Calculations on AlB₇N₈ in P6̄m2, #187 (at 3 GPa) with PET-OMAD-S+D3(BJ) (machine-learned potential) yield a volume of 9.1 Å³ per atom.

Calculations on ScInN2 in Pmmn with DFT (PBE) yield a volume of 12.3 Å³ per atom.

With DFT (PBEsol), we obtain for ordered Hf₀.₅Ti₀.₅O₂ in I4̄m2, #119 (-1.2% biaxial strain in the (001) plane) a volume of 12.5 Å³ per atom.

With DFT (PBEsol), we obtain for HgNa₂I₄ in I4̄, #82 (-2% biaxial strain in the (001) plane) a volume of 41.6 Å³ per atom.

With DFT (PBEsol), we obtain for Mg₂AsI in P3m1, #156 a volume of 26.4 Å³ per atom.

With DFT (PBE), we obtain for WTi2 in I4/mmm a volume of 16.7 Å³ per atom.

With SevenNet-l3i5 (machine-learned potential), we obtain for ordered Hf₀.₅Zr₀.₅O₂ in I4₁/a, #88 (+0.5% uniaxial strain along [001]) a volume of 11.6 Å³ per atom.

With DFT (PBE), we obtain for Ga5PSb4 in R3m a volume of 28.1 Å³ per atom.

With DFT (PBEsol), we obtain for RuSbS in P2₁/c, #14 (-0.75% uniaxial strain along [010]) a volume of 18.0 Å³ per atom.

Calculations on SnGeBi₂Te₅ in R3m, #160 with DFT-LDA yield a volume of 31.7 Å³ per atom.

With MACE-MPA-0+D3(BJ) (machine-learned potential), we obtain for MoAsF in R3m a volume of 19.6 Å³ per atom.

Calculations on alpha-cesium lead iodide in Pm3̄m, #221 with DFT (PBEsol) yield a volume of 49.1 Å³ per atom. In experiments on CsPbI3 (Pnma), the volume is 44.39 Å³/atom (293 K, diffraction).

Calculations on WSe3 in P4/ncc (-1% biaxial strain in the (001) plane) with GFN1-xTB (tight binding) yield a volume of 26.1 Å³ per atom.

Calculations on trigonal Se in P3221 (+1.6% biaxial strain in the (0001) plane) with DFT-LDA yield a volume of 23.6 Å³ per atom. In the lab, unstrained Se (P3221) shows a volume of 27.10 Å³/atom (diffraction).

With PET-OMat-S (machine-learned potential), we obtain for AlAg₂Co₂As in P3m1, #156 (+1.5% uniaxial strain along [0001]) a volume of 15.4 Å³ per atom.

With SevenNet-l3i5 (machine-learned potential), we obtain for AuCsBr₂Cl in Cm, #8 a volume of 35.0 Å³ per atom.

Calculations on InCrO3 in R3c (-1% biaxial strain in the (10-10) plane) with DFT (PBE) yield a volume of 11.1 Å³ per atom.

Calculations on In4AlGa3N7P in Pm with PET-MAD-S 1.6 (machine-learned potential) yield a volume of 14.2 Å³ per atom.

Calculations on kyawthuite (bismuth antimonate) with DFT (PBEsol) yield a volume of 13.1 Å³ per atom. Measurements on it find a volume of 12.86 Å³/atom (293 K, diffraction).

With LAK, we obtain for InSc₂YN₄ in P2/m, #10 (+2.25% biaxial strain in the (001) plane) a volume of 13.3 Å³ per atom.

With LAK, we obtain for AlNiHf in P6̄2m, #189 a volume of 15.9 Å³ per atom.

Calculations on α-quartz silica in P3₁21, #152 with DFT (PBEsol) yield a volume of 12.9 Å³ per atom. Measurements on it find a volume of 12.56 Å³/atom (diffraction).

Calculations on FeMgO₂ in R3̄m, #166 with PET-OMat-S (machine-learned potential) yield a volume of 10.1 Å³ per atom.

Calculations on ordered PtGe₀.₅Si₀.₅ in Pmn2₁, #31 (-0.5% biaxial strain in the (010) plane) with PET-OMat-S (machine-learned potential) yield a volume of 16.0 Å³ per atom.